Simulation summary

ordered Hg0.5Zn0.5Se [No. 3]
functional: PBE
V/N: 24 Å3/atom

cubic perovskite strontium hafnate
functional: PBEsol
V/N: 14 Å3/atom

Cd13Fe [No. 12]
functional: PET-OMat-S (machine-learned potential)
V/N: 22 Å3/atom

Sc2O3 [R3m]
functional: CHGNet 0.3.0 (machine-learned potential)
V/N: 13 Å3/atom
expt.: Sc2O3 (Ia-3): volume 11.92 Å³/atom (diffraction)